Calculated properties

When hexagonal close-packed nickel (+0.8% axial strain in the [1-100] direction) is calculated with MEAM (force field), the average volume per atom is 11.0 Å³/atom. Experiment gives unstrained Ni (Fm-3m) a volume of 10.94 Å³/atom (293 K, diffraction).
When an ultrathin sheet of VReS4 (in-plane strain: -2%, biaxial) is calculated with r²SCAN, the EA is 4.31 eV.
We ran GGA-PBEsol on In2GaAl2N5 (R3m, #160) ((0001) in-plane biaxial strain of +2.4%) and found that its (0001) out-of-plane strain is -1.167 %.
When rock-salt lead monoselenide ((001) in-plane biaxial strain of -1.6%) is calculated with GW (G₀W₀@PBE), the computed band gap is 0.68 eV. When unstrained PbSe (halite, Fm-3m) is measured, the band gap is 0.26 eV (298 K).
When ZrSSe (P2/m, #10) is calculated with PBE+D3(BJ), the average volume per atom is 23.1 Å³/atom.
We ran GGA-PBEsol on K2NiF4-type Sr2CrO4 and found that its average volume per atom is 12.6 Å³/atom. When Sr2CrO4 (Pna21) is measured, the volume is 14.80 Å³/atom (diffraction).
When 15R-zinc monosulfide (R3m, #160) ((0001) in-plane biaxial strain of -3%) is calculated with PET-OMAD-S (machine-learned potential), the average volume per atom is 18.4 Å³/atom. As measured, unstrained ZnS (15-layer polytype, R3m) has a volume of 19.85 Å³/atom (diffraction).
We ran GGA-PBEsol on YSc5N6 (P2/m, #10) and found that its average volume per atom is 11.7 Å³/atom.